Simulation summary

According to optB88-vdW, rhombohedral O3PbZr [R-3] (remark: doubtful: it relaxed to a cell whose proportions differ from the given one's by over 8%) has a volume of 16.0 Å³/atom. Measurements on O3PbZr (Pbam) find a volume of 14.27 Å³/atom (100 K, diffraction).

At the MACE-MPA-0 (machine-learned potential) level, orthorhombic CuPtW2 [Pmmm] shows a volume of 14.8 Å³/atom.